wurtz-stannite AgCd2GaS4, Ti_Ga, 1 in 4 | DFT-PBEsol (remark: doubtful) | calculated widest gap near the Fermi level 1.299 eV [expt.: undoped AgCd2GaS4 (Pmn21): band gap 2.15 eV (300 K)]